PuNi3-type ThFe3: theory against experiment

Volume: calculated: the RPA on the volume (on r2SCAN's orbitals) 16.72 Å³/atom; DFT-r2SCAN 16.37 Å³/atom | experiment: 16.27 Å³/atom (diffraction)
Net moment: calculated: DFT-r2SCAN 1.63 μB/atom | experiment: 1.03 μB (saturation moment per atom, PuNi3 type, 0 K)
Lattice constant a: calculated: DFT-r2SCAN 5.194 Å | experiment: 5.21 Å (hexagonal)
Lattice constant c: calculated: DFT-r2SCAN 25.25 Å | experiment: 25.2 Å (PuNi3 type)